Simulation summary

crystal & symmetry & case & functional & remark & result & measured \\
\hline
(11$\bar{2}$0) ScVNO surface & R3m, #160 & 4.5 Å film & PBEsol & doubtful & surface energy 2.17 J/m² & - \\
(111) indium surface & Im$\bar{3}$m, #229 & 4.3 Å film & PBEsol & - & surface energy 0.57 J/m² & In (I4/mmm): mean surface energy 0.63 J/m² (generally measured just below melting point) \\
H2CdO2 & Cm & Mg substituting for Cd, 1 in 6 & PBEsol & - & lattice constant a 6.478 Å; lattice constant b 9.970 Å; lattice constant c 3.369 Å; mean distance from the doped site to its 6 nearest neighbours 2.131 Å; change in volume per atom -3.789 % & - \\
(111) cuprous oxide surface & Pn$\bar{3}$m, #224 & 7.5 Å film & HSE03 & - & electron affinity 4.05 eV & Cu2O (cuprite, Pn-3m): electron affinity 3.2 eV \\
(111) δ-titanium hydride surface & Fm$\bar{3}$m, #225 & 10.2 Å film & optB88-vdW & - & density of states within about 0.2 eV of the Fermi level 0.743 states/eV per atom & - \\
ordered W$_{0.5}$Mo$_{0.5}$STe & P3m1, #156 & neutral tellurium vacancy (next to 3 Mo), 24-atom cell, from the pure elements & PBE & doubtful: it includes the strain energy of another functional's geometry & formation energy 1.65 eV & - \\
hcp technetium & P6$_3$/mmc, #194 & - & PBE & doubtful & mean Fermi velocity 4.969 10⁵ m/s & - \\
monoclinic GaTe & C2/m & sheet, 1 layer & PBE+D3(BJ) & - & cleavage energy 0.34 J/m² & - \\
Zn3CdSn2O8 & Pm & - & PBEsol & - & formation energy -1.47 eV per atom & - \\
Os$_2$P$_2$NCl & Pc, #7 & - & HSE06@PBE & - & calculated band gap 0.83 eV & - \\
PtPdTe$_2$S$_2$ & Pm, #6 & bromine replacing sulfur (next to 2 Pd and 1 Pt), 1 in 8 & LDA & - & density of states within about 0.4 eV of the Fermi level 0.402 states/eV per atom & - \\
ordered Cd$_{0.5}$Zn$_{0.5}$Se$_{0.5}$Te$_{0.5}$ & R3m, #160 & - & HSE06 & - & calculated band gap 1.71 eV & - \\
Ba2OI2 & Ibam & Se substituting for I, 12.5% Se & PBE & - & net spin moment of the cell 0.998 μB; largest spin moment on one atom 0.407 μB & - \\
Hf$_2$ZrS$_3$Se$_3$ & - & two-dimensional structure & LDA & - & ionization energy 5.95 eV & - \\
Hf$_2$ZrS$_2$Se$_2$Te$_2$ & C2, #5 & - & PET-OMat-S (machine-learned potential) & doubtful: it includes the strain energy of another functional's geometry & energy of mixing from Hf3S2Se2Te2 and Zr3S2Se2Te2 in the C2 structure -0.345 meV/atom & - \\
(010) TaWGeSi$_3$ surface & Amm2, #38 & 9.2 Å film & PBEsol & - & mean distance to the nearest neighbour 2.586 Å; distance between the film's outermost nuclei 7.460 Å; shortest distance between two atoms 2.481 Å & - \\